First-principles data

Q: What does AM05 give for NaClO3 (P213)?
A: The a-axis length is 6.693 Å.
When it is measured, a = 6.576 Å (single crystal, 298.2 K, X-ray diffraction).

Q: What does AM05 give for CsCl-type CsBr?
A: The a-axis length is 4.339 Å.
When it is measured, a = 4.286 Å (CsCl type, 298 K).

Task: estimate the DFT-HSE06 result for GaCl3 (C2/m, #12).
Answer: a-axis length 12.970 Å, b-axis length 7.568 Å, c-axis lattice parameter 7.601 Å and angle β between lattice vectors a and c 127.92 °

Task: estimate the SCAN result for Zn2In2S5 (R3m, #160).
Answer: a-axis length 3.871 Å and c-axis lattice parameter 45.683 Å
Measurements on it find a = 3.85, c = 46.27 Å (diffraction).

Q: What does DFT-r2SCAN give for cubic BAs (F-43m, #216)?
A: The a-axis length is 4.784 Å.
Measurements on BAs (F-43m) find a = 4.777 Å.

Q: What does optB86b-vdW give for L12 FePd3?
A: The a-axis length is 3.857 Å.
In experiments on it, a = 3.854 Å (AuCu3 type, 298 K, ordered, long-time annealed, before hydrogen uptake, X-ray powder diffraction).

Q: What does rev-vdW-DF2 give for α-Li2IrO3?
A: The a-axis length is 5.054 Å, the b-axis length is 8.948 Å, the c-axis lattice parameter is 5.118 Å and the angle β between lattice vectors a and c is 109.00 °.
Measurements on Li2IrO3 (C2/m) find a = 5.17, b = 8.937, c = 5.123 Å (powder XRD, on the paper's own axes).

Q: What does r2SCANh give for URu2Si2 (I4/mmm, #139)?
A: The a-axis length is 4.164 Å and the c-axis lattice parameter is 9.543 Å.
When URu2Si2 (I4/mmm) is measured, a = 4.142, c = 9.559 Å (diffraction).

Q: What does LAK give for Li(H2SeO3)(HSeO3) (Pc, #7)?
A: The a-axis length is 5.472 Å, the b-axis length is 7.943 Å, the c-axis lattice parameter is 7.239 Å and the angle β between lattice vectors a and c is 123.00 °.

Task: estimate the r2SCAN+D3 result for Ag8GeS6 (Pna2_1, #33).
Answer: a-axis length 15.071 Å, b-axis length 7.398 Å and c-axis lattice parameter 10.519 Å
Experiment gives it a = 15.149, b = 7.476, c = 10.589 Å (diffraction, on the paper's own axes).

Q: What does MS2 give for beta-Bi2Mo2O9?
A: The a-axis length is 11.830 Å, the b-axis length is 10.807 Å, the c-axis lattice parameter is 16.777 Å and the angle β between lattice vectors a and c is 134.56 °.

Q: What does DFT-PBEsol give for HgF (I4/mmm, #139)?
A: The a-axis length is 3.679 Å and the c-axis lattice parameter is 10.879 Å.
Measurements on it find a = 3.66, c = 10.9 Å (calomel type (D3_1)).

Task: estimate the HSE06+D3 result for K2Ca(CO3)2 (R-3m, #166).
Answer: a-axis length 5.346 Å and c-axis lattice parameter 17.871 Å
In the lab, K2Ca(CO3)2 (R-3m) shows a = 5.387, c = 18.16 Å (diffraction).

Task: estimate the PBE+D3 result for barringerite (Fe2P).
Answer: a-axis length 5.740 Å and c-axis lattice parameter 3.396 Å
Experiment gives it a = 5.865, c = 3.456 Å (Fe2P type).

Q: What does HSEsol give for rhombohedral Bi (R-3m, #166)?
A: The a-axis length is 4.487 Å and the c-axis lattice parameter is 11.841 Å.
In the lab, it shows a = 4.546, c = 11.862 Å (trigonal).

Q: What does SCAN give for CaSiN2 (Pbca)?
A: The a-axis length is 5.110 Å, the b-axis length is 10.175 Å and the c-axis lattice parameter is 14.764 Å.
Experimentally, it has a = 5.123, b = 10.207, c = 14.823 Å (150 K, diffraction, on the paper's own axes).

Q: What does PBE0 give for Cs2TlAgBr6 (Fm-3m, #225)?
A: The a-axis length is 11.218 Å.
In experiments on it, a = 11.08 Å.

Q: What does PBE+U give for pyrite-type NiS2?
A: The a-axis length is 5.830 Å.
As measured, it has a = 5.687 Å.

Task: estimate the vdW-DF-cx result for Cs3Bi2I6Cl3 (P-3m1, #164).
Answer: a-axis length 8.207 Å and c-axis lattice parameter 9.939 Å
As measured, it has a = 8.244, c = 10.034 Å (trigonal layered <111> halide perovskite, 300 K, synchrotron powder XRD refinement).

Task: estimate the BEEF-vdW result for Tl2CdSnSe4 (I-42m, #121).
Answer: a-axis length 8.343 Å and c-axis lattice parameter 7.071 Å
Experimentally, it has a = 8.049, c = 6.857 Å (polycrystal, powder X-ray diffraction).

Task: estimate the r2SCAN+D4 result for Ce7Ni3 (P6_3mc, #186).
Answer: a-axis length 9.608 Å and c-axis lattice parameter 6.085 Å

Task: estimate the vdW-DF3-opt2 result for alpha-quartz GeO2.
Answer: a-axis length 4.958 Å and c-axis lattice parameter 5.701 Å
Experimentally, it has a = 4.987, c = 5.652 Å (alpha-quartz type, 300 K, diffraction).

Task: estimate the r2SCAN+D3 result for B2 TiNi (Pm-3m, #221).
Answer: a-axis length 2.970 Å
In experiments on it, a = 3.015 Å.

Q: What does optB88-vdW give for Tl3VS4 (I-43m)?
A: The a-axis length is 7.589 Å.
As measured, it has a = 7.51 Å.

Task: estimate the revPBE+D3 result for K2Si2O5 (Cc, #9).
Answer: a-axis length 16.197 Å, b-axis length 11.372 Å, c-axis lattice parameter 9.931 Å and angle β between lattice vectors a and c 115.13 °

Q: What does optB86b-vdW give for beta-GeS2 (P2_1/c, #14)?
A: The a-axis length is 6.736 Å, the b-axis length is 16.180 Å, the c-axis lattice parameter is 11.307 Å and the angle β between lattice vectors a and c is 90.86 °.
In the lab, GeS2 (P21/c) shows a = 6.695, b = 16.037, c = 11.423 Å (monoclinic layered, single crystal, 300 K, single-crystal X-ray diffraction, on the paper's own axes).

Task: estimate the revPBE result for Mg2Cu (Fddd).
Answer: a-axis length 5.327 Å, b-axis length 9.133 Å and c-axis lattice parameter 18.495 Å
In experiments on Mg2Cu (Fddd), a = 9.07 Å (oF48, on the paper's own axes).

Q: What does BEEF-vdW give for cubic perovskite BaIrO3?
A: The a-axis length is 4.080 Å.
As measured, it has a = 4.101 Å (diffraction).

Task: estimate the optB86b-vdW result for C49 ZrSi2.
Answer: a-axis length 3.696 Å, b-axis length 14.768 Å and c-axis lattice parameter 3.672 Å
Experimentally, ZrSi2 (Cmcm) has a = 3.72, b = 14.76, c = 3.67 Å (diffraction, on the paper's own axes).

Task: estimate the revPBE+D3 result for K3NaSn3Se8 (P4/nbm, #125).
Answer: a-axis length 8.009 Å and c-axis lattice parameter 13.646 Å

Task: estimate the BLYP result for AlB2-type VB2.
Answer: a-axis length 3.007 Å and c-axis lattice parameter 3.098 Å
Experimentally, VB2 (P6/mmm) has a = 2.998, c = 3.056 Å (C32, V-rich).

Task: estimate the rev-vdW-DF2 result for α-KHF2 (I4/mcm, #140).
Answer: a-axis length 5.656 Å and c-axis lattice parameter 6.754 Å
As measured, it has a = 5.67, c = 6.81 Å (tetragonal).